First-principles data

With DFT (r2SCAN), we obtain for YCu4Ge2 (P42/mnm) an E_form of -0.35 eV/atom.
Calculations on Rb3LaTb2Se6 (C2/m) with r2SCAN+rVV10 yield an E_form of -2.05 eV/atom.
With DFT (r2SCAN), we obtain for Ta4FeSi3 (I4/mcm) an E_form of -0.55 eV/atom.
With r2SCAN+rVV10, we obtain for C6H16CaN14O10 (P-1) an E_form of -0.55 eV/atom.
Calculations on Nb5IrPt4 (P4/mmm) with DFT (r2SCAN) yield an E_form of -0.69 eV/atom.
Calculations on LiCu2O2 (Pnma) with DFT (r2SCAN) yield an E_form of -1.10 eV/atom. As measured, LiCu2O2 (Pnma) has a formation enthalpy of -555.8 kJ/mol (powder, 298 K, HCl solution calorimetry at room temperature).
Calculations on Cs2BaCdBi2 (Pmc21) with r2SCAN+rVV10 yield an E_form of -0.71 eV/atom.
Calculations on K3TmNb2O8 (P-3m1) with DFT (r2SCAN) yield an E_form of -2.86 eV/atom.